{"formula": "As1 B3 N2", "sg": "R32", "case": "(0001) biaxial strain, ε = -2.25%", "xc": "r²SCAN+rVV10", "lattice constant a [Å]": 4.316, "lattice constant c [Å]": 28.60, "density [g/cm³]": 2.924, "mean distance to the nearest neighbour [Å]": 1.530, "shortest distance from N to its first shell of neighbours [Å]": 1.423, "longest distance from N to its first shell of neighbours [Å]": 1.439}
{"formula": "CuSn2Sb3", "sg": "Cm", "case": "-0.5% biaxial strain in the (001) plane", "xc": "r²SCAN", "lattice constant a [Å]": 7.697, "lattice constant b [Å]": 13.35, "lattice constant c [Å]": 7.763, "density [g/cm³]": 5.878, "mean distance to the nearest neighbour [Å]": 2.664, "shortest distance from Cu to its first shell of neighbours [Å]": 2.522}
{"formula": "Cr3 Mn2 Mo2 Ru1", "sg": "Pmmm", "xc": "GGA-PBEsol", "remark": "doubtful", "lattice constant a [Å]": 2.979, "lattice constant b [Å]": 4.122, "lattice constant c [Å]": 8.277, "density [g/cm³]": 9.130, "mean distance to the nearest neighbour [Å]": 2.516, "shortest distance from Mn to its first shell of neighbours [Å]": 2.528}
{"formula": "F2 Xe1", "sg": "I4/mmm", "xc": "HSE06+D3", "lattice constant a [Å]": 4.394, "lattice constant c [Å]": 7.153, "density [g/cm³]": 4.071, "mean distance to the nearest neighbour [Å]": 1.995, "observed": "a = 4.315, c = 6.995 Å (body-centered tetragonal), density 4.32 g/cm³ (tetragonal, calculated from crystal structure)"}
{"formula": "Ni1 Si4 Ti2 Zr1", "sg": "Pm", "case": "(001) biaxial strain, ε = -1.2%", "xc": "GGA-PBEsol", "lattice constant a [Å]": 4.873, "lattice constant b [Å]": 3.668, "lattice constant c [Å]": 6.814, "density [g/cm³]": 4.945, "mean distance to the nearest neighbour [Å]": 2.400, "shortest distance from Si to its first shell of neighbours [Å]": 2.220}
{"formula": "C5H7N11O6", "sg": "P-1", "case": "under 2 GPa", "xc": "rVV10", "lattice constant a [Å]": 6.426, "lattice constant b [Å]": 7.064, "lattice constant c [Å]": 11.80, "density [g/cm³]": 2.017, "mean distance to the nearest neighbour [Å]": 1.186, "shortest distance from H to its first shell of neighbours [Å]": 1.024, "observed": "C5H7N11O6 (P-1): a = 6.843, b = 7.191, c = 12.012 Å (single crystal, 150 K, single-crystal X-ray diffraction, on the paper's own axes)"}
{"formula": "Pd5AuCu8", "sg": "Amm2", "case": "at 2.5 GPa", "xc": "r²SCAN", "lattice constant a [Å]": 4.019, "lattice constant b [Å]": 4.023, "lattice constant c [Å]": 22.50, "density [g/cm³]": 11.30, "mean distance to the nearest neighbour [Å]": 2.503, "shortest distance from Cu to its first shell of neighbours [Å]": 2.435}
{"formula": "In2 Pd5 Sc1", "sg": "I4/mmm", "xc": "r²SCAN", "lattice constant a [Å]": 4.190, "lattice constant c [Å]": 15.18, "density [g/cm³]": 10.05, "mean distance to the nearest neighbour [Å]": 2.787}
{"formula": "PbSn4S5", "sg": "R-3m", "case": "+2.4% uniaxial strain along [0001]", "xc": "GGA-PBEsol", "lattice constant a [Å]": 4.048, "lattice constant c [Å]": 51.21, "density [g/cm³]": 5.774, "mean distance to the nearest neighbour [Å]": 2.885, "shortest distance from Sn to its first shell of neighbours [Å]": 2.873, "longest distance from Sn to its first shell of neighbours [Å]": 2.885, "observed": "unstrained PbSn4S5 (montesite): density 5.66 g/cm³ (natural, massive; species status uncertain)"}
{"formula": "Ag6 Au3 In2", "sg": "C2/m", "xc": "r²SCAN", "lattice constant a [Å]": 9.091, "lattice constant b [Å]": 4.250, "lattice constant c [Å]": 10.74, "density [g/cm³]": 12.27, "mean distance to the nearest neighbour [Å]": 2.885, "β of the conventional cell [°]": 106.7}
{"formula": "Be1 Hg1 Se4 Zn2", "sg": "R3m", "xc": "r²SCAN", "lattice constant a [Å]": 3.988, "lattice constant c [Å]": 39.86, "density [g/cm³]": 5.954, "mean distance to the nearest neighbour [Å]": 2.393, "shortest distance from Be to its first shell of neighbours [Å]": 2.214, "longest distance from Be to its first shell of neighbours [Å]": 2.388}
{"formula": "Co1 O6 Pb2 W1", "sg": "C2/m", "xc": "r²SCAN", "lattice constant a [Å]": 9.639, "lattice constant b [Å]": 5.665, "lattice constant c [Å]": 5.733, "density [g/cm³]": 9.895, "mean distance to the nearest neighbour [Å]": 2.078, "β of the conventional cell [°]": 126.1, "observed": "b = 5.678 Å (250 K, neutron powder diffraction, on the paper's own axes)"}
{"formula": "Mn3Ge", "sg": "P63/mmc", "case": "at 12 GPa", "xc": "GGA-PBEsol", "lattice constant a [Å]": 4.999, "lattice constant c [Å]": 4.040, "density [g/cm³]": 9.018, "mean distance to the nearest neighbour [Å]": 2.443, "shortest distance from Ge to its first shell of neighbours [Å]": 2.500, "longest distance from Ge to its first shell of neighbours [Å]": 2.508, "observed": "Mn3Ge (hexagonal DO19, P63/mmc) at ambient pressure: a = 5.36, c = 4.32 Å"}
{"formula": "TaSn2PtS8", "sg": "P2/m", "xc": "r²SCAN+rVV10", "lattice constant a [Å]": 6.200, "lattice constant b [Å]": 3.586, "lattice constant c [Å]": 11.60, "density [g/cm³]": 5.603, "mean distance to the nearest neighbour [Å]": 2.494, "β of the conventional cell [°]": 90.06}
{"formula": "Cl2 H4 Mn1 O2", "sg": "C2/m", "case": "ε_[001] = -1.5%, uniaxial", "xc": "r²SCAN", "remark": "not the ground state", "lattice constant a [Å]": 7.381, "lattice constant b [Å]": 8.673, "lattice constant c [Å]": 3.628, "density [g/cm³]": 2.340, "mean distance to the nearest neighbour [Å]": 1.379, "shortest distance from H to its first shell of neighbours [Å]": 0.976, "observed": "Cl2 H4 Mn1 O2 (C2/m): a = 7.406, b = 8.803, c = 3.688 Å (298 K, X-ray powder diffraction, on the paper's own axes); unstrained Cl2 H4 Mn1 O2 (C2/m): density 2.272 g/cm³ (pycnometry)"}
{"formula": "Pt4 Si5 V1", "sg": "P3m1", "case": "(0001) biaxial strain, ε = +1.6%", "xc": "r²SCAN", "lattice constant a [Å]": 3.995, "lattice constant c [Å]": 11.91, "density [g/cm³]": 9.803, "mean distance to the nearest neighbour [Å]": 2.455, "shortest distance from Pt to its first shell of neighbours [Å]": 2.399, "longest distance from Pt to its first shell of neighbours [Å]": 2.842}